First-principles data

[B3LYP] zinc aluminate spinel (Fd-3m, No. 227), r2SCAN-optimized structure: calculated bandgap = 6.40 eV
[B3LYP] potassium palladium selenide K2PdSe10 (Pbam, No. 55) (remark: it relaxed far from the starting structure): calculated bandgap = 2.41 eV
[SCAN] alpha-Cs3Sb2Cl9 (P321): calculated bandgap = 2.49 eV [lab value: optical gap 2.96 eV (powder, diffuse reflectance)]
[HSE06+D3] aluminum chloride (AlCl3) (C2/m, No. 12): calculated bandgap = 6.64 eV
[QSGW with the vertex] scheelite strontium tungstate, r2SCAN-optimized structure: calculated bandgap = 7.77 eV
[r2SCANh] alpha-lithium iridate (C2/m, No. 12): calculated bandgap = 1.35 eV [lab value: band gap 0.34 eV (optical conductivity onset)]
[mBJ] barium zirconium sulfide Ba2ZrS4 (I4/mmm, No. 139), geometry optimized at the r²SCAN+rVV10 level: calculated bandgap = 1.03 eV
[r2SCAN's gap plus its shift to 300 K, by r2SCAN's harmonic phonons, and in part a learned potential's expansion of a structure that it relaxed and DFT didn't] RuIn3 (P42/mnm), on the r2SCAN structure: calculated bandgap = 0.27 eV
[QSGW] BiCdO2Cl (P21/m), on the r2SCAN+rVV10 structure: calculated bandgap = 5.56 eV
[LC-ωPBE] CdI2-type cobalt(II) bromide, geometry from r2SCAN+U with rVV10 dispersion: calculated bandgap = 8.65 eV [lab value: CoBr2 (P-3m1): band gap 3.0 eV (film, 1 layer, scanning tunnelling spectroscopy)]
[r2SCAN, corrected for spin-orbit coupling] α-SnSe (Pnma): calculated bandgap = 0.99 eV [lab value: band gap 0.9 eV (approximate)]
[PBE0] inverse spinel magnesium ferrite (Imma, No. 74): calculated bandgap = 3.48 eV